Computed values

ZnRh2O4 (space group Fd-3m) / AM05 / calculated band gap 0.75 eV; vs experimental value: band gap = 2.1 eV (normal spinel, approximate; ligand-field gap)
trigonal In3PAs2 (space group P3m1), -2% uniaxial strain along [0001] / GFN1-xTB (tight binding) / energy relative to the unstrained cell 2.111 meV/atom / uniaxial stress, positive in tension -1.201 GPa
tetragonal platinum(II) sulfide (PtS) (space group P42/mmc), +3% biaxial strain in the (100) plane / PBEsol / lowest optical phonon at the zone centre (negative if imaginary) 101.4 cm⁻¹
cubic barium stannate (space group Pm-3m), started as Pm-3m / GW (G0W0@PBE) / calculated smallest direct gap 2.543 eV; vs experimental value: smallest direct gap = 3.1 eV (cubic perovskite, single crystal, optical transmission)
BaCuSnO4 (space group I4mm), at 10 GPa / PBEsol / lattice constant a 3.751 Å / lattice constant c 12.62 Å / density 7.171 g/cm³ / mean distance to the nearest neighbour 2.068 Å / shortest distance from O to its first shell of neighbours 1.876 Å / longest distance from O to its first shell of neighbours 2.103 Å
tetragonal VCu2Ge (space group P4/mmm) / SevenNet-l3i5 (machine-learned potential) / shear modulus (Hill average) 38.89 GPa / Young's modulus (Hill average) 107.7 GPa / elastic constant C11 190.5 GPa / elastic constant C12 167.4 GPa / elastic constant C13 128.3 GPa / elastic constant C33 186.4 GPa
KTlI2 (space group P-3m1) / MACE-MPA-0 (machine-learned potential) (remark: without LO-TO splitting) / highest zone-center phonon frequency 101 cm-1
tetragonal Rb2KCrF7 (space group P4/mbm) / PBE+U / largest spin moment on one atom 2.000 μB